Computed values

| Compound | Space group | System | Theory | Volume per atom [A^3/atom] | measured |
|---|---|---|---|---|---|
| CClN | Pmmn | at 3 GPa | r2SCAN+D3(BJ) | 16.2 | CClN (Pmmn) at ambient pressure: volume 21.63 Å³/atom (diffraction) |
| Zr3HfO8 | Pmm2 | - | PBEsol | 11.0 | - |
| ZrTaSi | P-62m | - | SevenNet-l3i5 (machine-learned potential) | 18.1 | - |
| Al<sub>3</sub>Mo<sub>2</sub>Cu | P4/mmm | -2% (001) biaxial strain | r²SCAN | 14.4 | - |